Computed values

Formula; Space group; Case; Theory; Remark; Result; measured
Heusler NbCo2Al; Fm-3m; under an applied pressure of 4 GPa; GAM; -; "DOS near EF (about ±0.2 eV) 0.250 states/eV per atom; mean magnitude of the group velocity on the Fermi surface 3.593 10⁵ m/s; spin polarisation near the Fermi level 94.82 %; highest spin moment of any atom 1.136 μ_B"; NbCo2Al (Fm-3m) at ambient pressure: ordered moment 0.67 μB (for Co)
Ba2Ni4Sn3Bi; P-4m2; -; PBEsol; -; mean atomic volume 21.9 Å³ per atom; -
C3H7NO2Se; P212121; -; r2SCAN+D3(BJ); -; "calculated density 2.080 g/cc; average nearest-neighbour interatomic distance 1.165 Å; a-axis length 5.403 Å; unit cell dimension b 8.251 Å; c-axis length 12.04 Å; mean distance between the Se site and its first-shell neighbors 1.484 Å"; -
C2N4O4S3; C2/c; at 4.5 GPa; r2SCAN+D3(BJ); -; mean atomic volume 12.4 Å³ per atom; C2N4O4S3 (C2/c) at ambient pressure: volume 15.61 Å³/atom (293 K, diffraction)
PbRuO3; P21/m; under an applied pressure of 2 GPa; mBJ; -; directionally averaged hole effective mass (harmonic mean) 0.706 m0; -
La4SbP2Se; P2/m; -; HSE06; without LO-TO splitting; highest phonon wavenumber at q = 0 (without LO–TO splitting) 254 cm⁻¹; -
Cr2SSe2; R-3m; -; r2SCAN-L; -; magnetic moment 1.20 μ_B/atom; -
SmAuGe; Cmc21; -1% equibiaxial strain in (0001); PBEsol; -; "DOS near EF (about ±0.4 eV) 2.582 states/eV per atom; highest spin moment of any atom 5.532 μ_B; energy relative to the unstrained structure 2.154 meV atom⁻¹; average in-plane stress (tensile positive) -1.502 GPa"; -
MoFeB2; Pnma; -; r2SCAN; -; mean atomic volume 9.2 Å³ per atom; -
Cr3GaN; Cmcm; on the lattice of Ti3GaN; PBEsol; doubtful; magnetic moment 0.31 μ_B/atom; -
Fe3B; I-42m; -; r2SCAN; doubtful; formation energy from the elements -0.13 eV per atom; -
K2PdHg2Cl8; C2/m; -; HSE06; -; theoretical bandgap energy 3.37 eV; -
Ta2O5; C2/m; [100] axis strained uniaxially by +2.4%; r2SCAN; -; theoretical bandgap energy 3.63 eV; Ta2O5 (phase not stated): band gap 4.0 eV (n-type)
TiMoCo6; P-6m2; -3% equibiaxial strain in (0001); PBEsol; -; "DOS near EF (about ±0.2 eV) 0.882 states/eV per atom; energy relative to the unstrained structure 39.83 meV atom⁻¹; average in-plane stress (tensile positive) -20.02 GPa"; -
Mn2Hf3Si4; C2/m; +0.75% equibiaxial strain in (001); OFR2; -; theoretical bandgap energy 0.00 eV; -
As3Se3O2; I4/mmm; -; rev-vdW-DF2; -; DOS near EF (about ±0.4 eV) 0.109 states/eV per atom; -